Q: What does r2SCAN+rVV10 give for R3m BaTiO3(11-20) on Pm-3m BaSnO3(100), fit 3?
A: The work per unit area to separate the interface into two free surfaces is 1.77 J/m2, the minimum interfacial distance is 2.02 Å and the interfacial dipole shift is -0.0773 eV.

Task: estimate the r2SCAN+rVV10 with HSE06 band edges result for I41/amd LuPO4(100) on C2/c Y2GeO5(20-1).
Answer: valence band step from Y<sub>2</sub>GeO<sub>5</sub> to LuPO<sub>4</sub> -0.742 eV and conduction band step from Y<sub>2</sub>GeO<sub>5</sub> to LuPO<sub>4</sub> 1.69 eV

Task: estimate the r2SCAN+rVV10 with HSE06 band edges result for the WO<sub>3</sub>(001) [P4/nmm]/ZnGa<sub>2</sub>S<sub>4</sub>(100) [I-4] heterointerface.
Answer: valence band step from ZnGa<sub>2</sub>S<sub>4</sub> to WO<sub>3</sub> -0.897 eV and conduction band step from ZnGa<sub>2</sub>S<sub>4</sub> to WO<sub>3</sub> -2.80 eV

Q: What does r2SCAN+rVV10 with HSE06 band edges give for the ZrSiO<sub>4</sub>(100) [I4<sub>1</sub>/amd]/BaNiF<sub>6</sub>(11-20) [R-3m] heterointerface?
A: The valence band step from BaNiF<sub>6</sub> to ZrSiO<sub>4</sub> is 1.87 eV and the conduction band step from BaNiF<sub>6</sub> to ZrSiO<sub>4</sub> is 4.38 eV.

Q: What does r2SCAN+rVV10 give for Au(111) [Fm-3m] grown on MgTe<sub>2</sub>(100) [Pa-3] (remark: this method failed a lab check: work of separation)?
A: The work per unit area to separate the interface into two free surfaces is 0.906 J/m2.

Q: What does r2SCAN+rVV10 give for Y<sub>2</sub>BiO<sub>2</sub>(103) [I4/mmm] grown on CuAl<sub>2</sub>(101) [I4/mcm]?
A: The work per unit area to separate the interface into two free surfaces is 1.41 J/m2, the minimum interfacial distance is 1.78 Å and the ΔΦ (Y<sub>2</sub>BiO<sub>2</sub> relative to CuAl<sub>2</sub>) is -0.773 eV.

Q: What does r2SCAN+rVV10 with HSE06 band edges give for the Ag<sub>2</sub>BaGeS<sub>4</sub>(100) [I-42m]/BeTe(111)A [F-43m] heterointerface, fit 2?
A: The valence band step from BeTe to Ag<sub>2</sub>BaGeS<sub>4</sub> is 0.181 eV and the conduction band step from BeTe to Ag<sub>2</sub>BaGeS<sub>4</sub> is -0.576 eV.

Q: What does r2SCAN+rVV10 with HSE06 band edges give for the MgGeN<sub>2</sub>(100) [Pna2<sub>1</sub>]/Li<sub>2</sub>CN<sub>2</sub>(101) [I4/mmm] heterointerface?
A: The valence band step from Li<sub>2</sub>CN<sub>2</sub> to MgGeN<sub>2</sub> is 1.20 eV and the conduction band step from Li<sub>2</sub>CN<sub>2</sub> to MgGeN<sub>2</sub> is 0.450 eV.

Q: What does r2SCAN+rVV10 give for Fm-3m NdSb(100) on P63/mmc InGaO3(10-12) (remark: this method failed a lab check: work of separation)?
A: The work per unit area to separate the interface into two free surfaces is 1.33 J/m2.

Task: estimate the r2SCAN+rVV10 with HSE06 band edges result for the RbF(100) [Fm-3m]/ScF<sub>3</sub>(100) [Pm-3m] heterointerface.
Answer: valence band step from ScF<sub>3</sub> to RbF 2.44 eV and conduction band step from ScF<sub>3</sub> to RbF 1.39 eV

Q: What does r2SCAN+rVV10 give for ZrRu(111) [Pm-3m] grown on Bi(0001) [R-3m]?
A: The work per unit area to separate the interface into two free surfaces is 2.68 J/m2, the minimum interfacial distance is 2.87 Å and the ΔΦ (ZrRu relative to Bi) is -0.0355 eV.

Task: estimate the r²SCAN result for NbSn<sub>2</sub> (Fddd).
Answer: bulk modulus B 104 GPa

Q: What does r2SCAN+rVV10 give for BaTe(100) [Fm-3m] grown on ZrO<sub>2</sub>(110) [Fm-3m]?
A: The work per unit area to separate the interface into two free surfaces is 0.626 J/m2, the minimum interfacial distance is 2.59 Å and the interfacial dipole shift is 0.545 eV.

Q: What does r2SCAN+rVV10 with HSE06 band edges give for the FeP<sub>2</sub>(010) [Pnnm]/BaSiN<sub>2</sub>(010) [Cmce] heterointerface?
A: The valence band step from BaSiN<sub>2</sub> to FeP<sub>2</sub> is -0.704 eV and the conduction band step from BaSiN<sub>2</sub> to FeP<sub>2</sub> is -3.23 eV.

Task: estimate the r2SCAN+rVV10 result for RbH(100) [Fm-3m] grown on InN(11-20) [P6<sub>3</sub>mc].
Answer: work per unit area to separate the interface into two free surfaces 1.14 J/m2, minimum interfacial distance 2.04 Å and interfacial dipole shift -4.57 eV

Q: What does r2SCAN+rVV10 give for Sm(0001) [P6<sub>3</sub>/mmc] grown on TiAl<sub>3</sub>(112) [I4/mmm]?
A: The work per unit area to separate the interface into two free surfaces is 2.49 J/m2, the minimum interfacial distance is 2.86 Å and the ΔΦ (Sm relative to TiAl<sub>3</sub>) is -0.899 eV.

Q: What does r2SCAN+rVV10 give for GaN(110) [F-43m] grown on Ca<sub>2</sub>Si(100) [Pnma]?
A: The work per unit area to separate the interface into two free surfaces is 1.84 J/m2, the minimum interfacial distance is 2.20 Å and the interfacial dipole shift is 2.37 eV.

Task: estimate the a dielectric-dependent hybrid + SOC result for β-Ga2O3/β-Al1.25Ga0.75O3 on β-AlGaO3(010) (remark: this method failed a lab check: barrier for holes).
Answer: valence band step from β-Al<sub>1.25</sub>Ga<sub>0.75</sub>O<sub>3</sub> to β-Ga<sub>2</sub>O<sub>3</sub> 0.0816 eV

Q: What does r2SCAN+rVV10 give for TlBiS<sub>2</sub>(10-14) [R-3m] grown on Si(100) [Fd-3m]?
A: The minimum interfacial distance is 2.14 Å and the interfacial dipole shift is -0.665 eV.

Task: estimate the r2SCAN+rVV10 result for Pm-3m NdZn(110) on F-43m CdS(110).
Answer: minimum interfacial distance 2.54 Å and interfacial dipole shift -0.996 eV

Task: estimate the HSE06 + SOC result for the SiGe (96.875% Ge)–SiGe (75% Ge) heterointerface, pseudomorphic on Ge(001).
Answer: conduction band step from Si<sub>0.03125</sub>Ge<sub>0.96875</sub> to Si<sub>0.25</sub>Ge<sub>0.75</sub> -0.0737 eV, valence band step from Si<sub>0.25</sub>Ge<sub>0.75</sub> to Si<sub>0.03125</sub>Ge<sub>0.96875</sub> 0.129 eV, calculated bandgap of Si<sub>0.03125</sub>Ge<sub>0.96875</sub> 0.733 eV and calculated bandgap of Si<sub>0.25</sub>Ge<sub>0.75</sub> 0.788 eV

Task: estimate the r2SCAN+rVV10 with HSE06 band edges result for Ta(110) [Im-3m]/BaMgF<sub>4</sub>(010) [Cmc2<sub>1</sub>] (remark: this method failed a lab check: a barrier's change between two metals on one substrate).
Answer: electron injection barrier 2.16 eV and hole injection barrier 7.31 eV

Q: What does HSE06 with r2SCAN's spin-orbit shift give for MoS2 on BiTeBr?
A: The calculated bandgap of BiTeBr is 1.41 eV and the calculated bandgap of MoS<sub>2</sub> is 2.07 eV.

Q: What does r2SCAN+rVV10 with HSE06 band edges give for the ZnTe(110) [F-43m]/BaZnO<sub>2</sub>(10-10) [P3<sub>1</sub>21] heterointerface, fit 2?
A: The valence band step from BaZnO<sub>2</sub> to ZnTe is 1.53 eV and the conduction band step from BaZnO<sub>2</sub> to ZnTe is -0.420 eV.

Task: estimate the r²SCAN result for the TiW<sub>7</sub> (201) surface (P4/mmm).
Answer: surface energy σ 3.70 J/m2

Q: What does r2SCAN+rVV10 give for As<sub>2</sub>Te<sub>3</sub>(100) [C2/m] grown on Ta<sub>3</sub>N<sub>5</sub>(001) [Cmcm], fit 2?
A: The work per unit area to separate the interface into two free surfaces is 0.416 J/m2, the minimum interfacial distance is 2.93 Å and the interfacial dipole shift is -0.459 eV.

Task: estimate the HSE06 with r2SCAN's spin-orbit shift result for CaFI on TiNBr.
Answer: calculated bandgap of TiNBr 1.60 eV and calculated bandgap of CaFI 5.25 eV

Q: What does r2SCAN+rVV10 with HSE06 band edges give for TiN(100) [Fm-3m]/CaSe(100) [Fm-3m], fit 2 (remark: this method failed a lab check: a barrier's change between two metals on one substrate)?
A: The electron injection barrier is 0.570 eV and the hole injection barrier is 2.28 eV.

Task: estimate the r2SCAN+rVV10 result for Fm-3m Al(111) on Cc Cu2SiS3(010) (remark: this method failed a lab check: work of separation).
Answer: work per unit area to separate the interface into two free surfaces 0.919 J/m2

Task: estimate the r2SCAN+rVV10 result for I4/m Nb5Se4(110) on Im-3m Ra(110).
Answer: work per unit area to separate the interface into two free surfaces 1.05 J/m2, minimum interfacial distance 3.27 Å and ΔΦ (Nb<sub>5</sub>Se<sub>4</sub> relative to Ra) 1.37 eV

Task: estimate the r2SCAN+rVV10 result for monolayer MoS2 on As(01-12).
Answer: work of separation without relaxation 0.389 J/m2, equilibrium interlayer distance d<sub>eq</sub> 3.22 Å, work function Φ of the contact 4.59 eV and ΔE<sub>vac</sub> on adding the sheet 0.0233 eV

Q: What does HSE give for SrZnO<sub>2</sub> (Pnma)?
A: The calculated electronic band gap is 3.85 eV.
Experiment gives SrZnO2 (Pnma) a band gap of 3.95 eV (nanostructure, optical absorption edge).